Calculated properties

[AM05] orthorhombic cesium rubidium calcium hydride (CsRbCaH4) in Cmcm, orthorhombic: bulk modulus = 16 GPa
[OFR2] monoclinic ordered LaAl0.75Ga0.25 in C2/m, monoclinic: N(E) within ~0.2 eV of E_F = 0.510 states/eV per atom
[SevenNet-0 (machine-learned potential)] tetragonal iron boride (Fe2B) in I4/mcm, tetragonal, +2.4% (001) biaxial strain: volume per atom = 9.2 Å3/atom [experimental value: unstrained Fe2B (I4/mcm): volume 9.24 Å³/atom (diffraction)]
[AM05] Mo2Al3 in I4/mmm, +2.4% biaxial strain in the (001) plane, other dimensions held: N(E) within ~0.2 eV of E_F = 0.521 states/eV per atom